trigonal Br$_6$MgSn [P312] by PET-MAD-S 1.6 (machine-learned potential) => elastic stiffness coefficient c$_{44}$ 19.00 GPa, ν$_H$ 0.259, speed of sound (longitudinal, polycrystalline) 3.529 km s⁻¹, v$_t$ (polycrystal) 2.012 km s⁻¹, θ$_D$ from elastic constants 218.4 K
CuAuSn6 [R-3] by SevenNet-0 (machine-learned potential) => elastic stiffness coefficient c$_{44}$ 11.87 GPa, ν$_H$ 0.414, speed of sound (longitudinal, polycrystalline) 2.953 km s⁻¹, v$_t$ (polycrystal) 1.130 km s⁻¹, θ$_D$ from elastic constants 130.4 K
Pt5Li [P4/mmm] by PET-OMat-S (machine-learned potential) => elastic stiffness coefficient c$_{44}$ 60.69 GPa, ν$_H$ 0.319, speed of sound (longitudinal, polycrystalline) 3.207 km s⁻¹, v$_t$ (polycrystal) 1.654 km s⁻¹, θ$_D$ from elastic constants 223.2 K
cubic CoSn [Pm$\bar{3}$m], on the lattice of CoAl by vdW-DF-cx => elastic stiffness coefficient c$_{44}$ 175.3 GPa, ν$_H$ 0.385, speed of sound (longitudinal, polycrystalline) 7.103 km s⁻¹, v$_t$ (polycrystal) 3.068 km s⁻¹, θ$_D$ from elastic constants 459.5 K
hexagonal CoNi$_5$ [P$\bar{6}$2m] by SevenNet-0 (machine-learned potential) => elastic stiffness coefficient c$_{44}$ 69.13 GPa, ν$_H$ 0.333, speed of sound (longitudinal, polycrystalline) 6.089 km s⁻¹, v$_t$ (polycrystal) 3.049 km s⁻¹, θ$_D$ from elastic constants 459.3 K
trigonal AlCs$_2$F$_6$ [P$\bar{3}$m1], at 15 GPa by PET-MAD-S 1.6 (machine-learned potential) => elastic stiffness coefficient c$_{44}$ 37.08 GPa, ν$_H$ 0.368, speed of sound (longitudinal, polycrystalline) 5.035 km s⁻¹, v$_t$ (polycrystal) 2.301 km s⁻¹, θ$_D$ from elastic constants 324.4 K
rhombohedral CuF$_6$Rb [R$\bar{3}$m] by PET-MAD-S 1.6 (machine-learned potential) => elastic stiffness coefficient c$_{44}$ 3.86 GPa, ν$_H$ 0.353, speed of sound (longitudinal, polycrystalline) 2.864 km s⁻¹, v$_t$ (polycrystal) 1.365 km s⁻¹, θ$_D$ from elastic constants 185.0 K
trigonal AsSbY$_2$ [P3m1] by MACE-MPA-0 (machine-learned potential) => elastic stiffness coefficient c$_{44}$ 50.99 GPa, ν$_H$ 0.241, speed of sound (longitudinal, polycrystalline) 4.625 km s⁻¹, v$_t$ (polycrystal) 2.700 km s⁻¹, θ$_D$ from elastic constants 294.4 K
hexagonal CoNi$_4$Sr [P$\bar{6}$m2] by PET-OMat-S (machine-learned potential) => elastic stiffness coefficient c$_{44}$ 56.05 GPa, ν$_H$ 0.312, speed of sound (longitudinal, polycrystalline) 4.833 km s⁻¹, v$_t$ (polycrystal) 2.528 km s⁻¹, θ$_D$ from elastic constants 345.3 K
MgZnC2N4 [R-3m] by PET-OMat-S (machine-learned potential) => elastic stiffness coefficient c$_{44}$ 9.32 GPa, ν$_H$ 0.359
trigonal Mg$_2$GeO$_4$ (magnesium orthogermanate) [P$\bar{3}$m1] by SevenNet-l3i5+D3(BJ) (machine-learned potential) => elastic stiffness coefficient c$_{44}$ 62.82 GPa, ν$_H$ 0.264, speed of sound (longitudinal, polycrystalline) 7.135 km s⁻¹, v$_t$ (polycrystal) 4.038 km s⁻¹, θ$_D$ from elastic constants 599.9 K; vs lab value: Mg2GeO4 (Pnma): longitudinal speed of sound = 7.4 km/s (polycrystal, 98.3% dense, 293 K, ultrasonic); Mg2GeO4 (olivine structure, Pnma): transverse speed of sound = 4.22 km/s (polycrystal, bulk density 3.97 g/cm3)
hexagonal AsAuSr [P6$_3$/mmc] by PET-OMat-S (machine-learned potential) => elastic stiffness coefficient c$_{44}$ 24.24 GPa, ν$_H$ 0.272, speed of sound (longitudinal, polycrystalline) 3.511 km s⁻¹, v$_t$ (polycrystal) 1.965 km s⁻¹, θ$_D$ from elastic constants 221.2 K
trigonal CHf$_2$N$_3$Zr$_2$ [P3m1] by MACE-MPA-0 (machine-learned potential) => elastic stiffness coefficient c$_{44}$ 111.8 GPa, ν$_H$ 0.262, speed of sound (longitudinal, polycrystalline) 6.592 km s⁻¹, v$_t$ (polycrystal) 3.746 km s⁻¹, θ$_D$ from elastic constants 537.9 K
tetragonal CrMnV$_4$ [P4/mmm] by PET-OMat-S (machine-learned potential) => elastic stiffness coefficient c$_{44}$ 38.97 GPa, ν$_H$ 0.368, speed of sound (longitudinal, polycrystalline) 6.423 km s⁻¹, v$_t$ (polycrystal) 2.932 km s⁻¹, θ$_D$ from elastic constants 423.7 K
Cd3Zn5S6Te2 [P3m1] by PET-OMAD-S (machine-learned potential) => elastic stiffness coefficient c$_{44}$ 10.57 GPa, ν$_H$ 0.369, speed of sound (longitudinal, polycrystalline) 4.116 km s⁻¹, v$_t$ (polycrystal) 1.876 km s⁻¹, θ$_D$ from elastic constants 220.2 K
hexagonal N$_4$ScTi$_3$ [P6$_3$/mmc], on the lattice of YTi3N4 by MACE-MPA-0 (machine-learned potential) => elastic stiffness coefficient c$_{44}$ 111.8 GPa, ν$_H$ 0.210, speed of sound (longitudinal, polycrystalline) 8.552 km s⁻¹, v$_t$ (polycrystal) 5.180 km s⁻¹, θ$_D$ from elastic constants 775.8 K